Crystal  Symmetry  Case  Method  Remark  Result  measured
CaZn2N2  P-3m1  on the r2SCAN structure  HISS  -  calculated direct band gap 2.62 eV  band gap = 1.92 eV (trigonal, isostructural to CaMg2N2, ceramic, 300 K, photoluminescence)
Ni2P  P-62m  -  BLYP  -  m_spin(Ni) 0.00 μB  -
YBCO-124 (Ba2YCu4O8)  -  -  PBE+D3  -  bulk modulus K 113 GPa  bulk modulus = 112 GPa (124, 301 K, high-pressure x-ray diffraction)
BaMgF4  Cmc21  -  optB86b-vdW  -  volume per atom 15 A^3/atom  volume = 14.50 Å³/atom (200 K, diffraction)
CsDyCdSe3  Cmcm, #63  geometry from r2SCAN plus rVV10 nonlocal correlation  CAM-B3LYP  4f levels left out  calculated direct band gap 5.70 eV  band gap = 2.51 eV (single crystal, (001) face)
spinel ZnCr2O4  -  -  PBE0  -  highest phonon frequency as q → 0 including the nonanalytic term 723 cm^-1  -
α-ZrW2O8  -  -  revPBE  -  E_form -2.4 eV atom⁻¹  -
ZrB12  Fm-3m, #225  -  revPBE  -  E_form -0.2 eV atom⁻¹  -